DFT results

Task: estimate the r2SCAN meta-GGA result for Al₂GeS in I-42d.
Answer: magnetization M 0.00 μB/atom

Q: What does the RPA on formation and cohesion (on r2SCAN's orbitals) give for Mn2CoZn in P4/mmm (remark: from α-Mn and ferromagnetic hcp Co)?
A: The ΔEf^RPA is -0.11 eV atom⁻¹.

Task: estimate the r2SCAN meta-GGA result for Li₂MgO₂ (lithium magnesium oxide) in I-42d.
Answer: magnetization M 0.00 μB/atom

Q: What does r2SCAN+DMFT at 600 K with a fixed double counting give for intermetallic HfRh₂Sn₂ in Pmmn?
A: The percentage of magnetic-ion-derived states at the poorer edge of the DMFT gap Eg, reported as 0 if Eg is zero or set by a wide band is 0.00 %.

Task: estimate the r2SCAN meta-GGA result for BaMg₂In₂N₄ (barium magnesium indium nitride) in P3m1.
Answer: crystallographic density Dx 5.60 g/cm^3, energy relative to the most stable decomposition products 120 meV atom⁻¹ and energy of cohesion 3.75 eV atom⁻¹

Q: What does r2SCAN0 give for B₂O₃ in Cc?
A: The average volume per atom is 7.0 A^3/atom.
When B2O3 (P3121) is measured, the volume is 9.05 Å³/atom (diffraction).

Task: estimate the r2SCAN meta-GGA result for La₃Au₅Si₂ (lanthanum gold silicide) in Cm.
Answer: average volume per atom 23.1 A^3/atom

Q: What does r2SCAN meta-GGA give for Ba2AuAs in Fm-3m?
A: The crystallographic density Dx is 7.13 g/cm^3 and the energy of cohesion is 3.73 eV atom⁻¹.

Q: What does r2SCAN meta-GGA give for BaInNb2N5 in Pna21?
A: The ΔHf is -0.92 eV atom⁻¹.

Task: estimate the r2SCAN meta-GGA result for Ir(NO₂)₃ in R3.
Answer: ΔHf -0.34 eV atom⁻¹

Task: estimate the HSE06 hybrid DFT result for Na₂ZrO₃ (sodium zirconium oxide) in C2/c.
Answer: average volume per atom 12.5 A^3/atom

Task: estimate the r2SCAN meta-GGA result for Y₂Fe₂GaGe₃ (yttrium iron gallium germanide) in Amm2.
Answer: average volume per atom 18.1 A^3/atom

Q: What does r2SCAN+rVV10 give for NaZnSb (sodium zinc antimonide) in P4/nmm?
A: The ΔHf is -0.39 eV atom⁻¹.

Q: What does r2SCAN meta-GGA give for intermetallic MnAl₂Sn in P1?
A: The magnetization M is 0.00 μB/atom.

Q: What does r2SCAN+rVV10 give for Sc₃RhO₆ (scandium rhodium oxide) in Ia-3?
A: The crystallographic density Dx is 4.81 g/cm^3, the energy relative to the most stable decomposition products is 30 meV atom⁻¹ and the energy of cohesion is 6.68 eV atom⁻¹.

Q: What does r2SCAN meta-GGA give for FeB₄ (iron boride) in Pnnm?
A: The bulk modulus K is 283 GPa.
In experiments on FeB4 (Pnnm), the bulk modulus is 252 GPa (orthorhombic Pnnm, 300 K, single crystal X-ray diffraction in diamond anvil cell).

Q: What does r2SCAN meta-GGA give for SiBCP in R3m (temperature: 300)?
A: The κL along the highest-κ direction at 300 K (r2SCAN, BTE) is 374.51 W m⁻¹ K⁻¹, the Tr(κL)/3 of the isotopically pure material at 300 K (BTE, r2SCAN functional) is 386.93 W m⁻¹ K⁻¹, the fractional four-phonon contribution to the inverse lifetime of heat-carrying phonons at 300 K from Boltzmann transport theory at the r2SCAN level is 2.0 %, the MFP below which phonons contribute 50% of κ_lat at 300 K (r²SCAN, BTE) is 323.3 nm, the κph,a (300 K, r2SCAN BTE) is 374.51 W m⁻¹ K⁻¹ and the phonon thermal conductivity along b at 300 K from r²SCAN Boltzmann transport calculations is 374.51 W m⁻¹ K⁻¹.

Q: What does diffusion Monte Carlo on cohesion (with LDA's fixed nodes, against r2SCAN+rVV10) give for cristobalite-type BAsO₄ in I-4?
A: The diffusion Monte Carlo correction to the cohesive energy is -0.06 eV atom⁻¹.

Task: estimate the r2SCAN meta-GGA result for a (311) slab of elpasolite Cs₂AgSbCl₆ (remark: perhaps lowered by a distortion).
Answer: E_surf 0.21 J/m²

Task: estimate the r2SCAN meta-GGA result for BaZn3O4 in Pmc21.
Answer: average volume per atom 14.2 A^3/atom

Task: estimate the r2SCAN meta-GGA result for CsCuHfS₃ (cesium copper hafnium sulfide) in Pnma.
Answer: ΔHf -1.48 eV atom⁻¹

Q: What does r2SCAN+rVV10 give for La3MoS6 in P21/m?
A: The crystallographic density Dx is 5.18 g/cm^3, the energy relative to the most stable decomposition products is 56 meV atom⁻¹ and the energy of cohesion is 5.79 eV atom⁻¹.

Task: estimate the AFQMC on the volume (against r2SCAN) result for BeWN2 in P63mc.
Answer: relative AFQMC correction to the equilibrium volume -0.7 %

Task: estimate the r2SCAN meta-GGA result for SrCaWO₅ (strontium calcium tungsten oxide) in P2₁2₁2₁.
Answer: crystallographic density Dx 5.70 g/cm^3 and energy of cohesion 6.24 eV atom⁻¹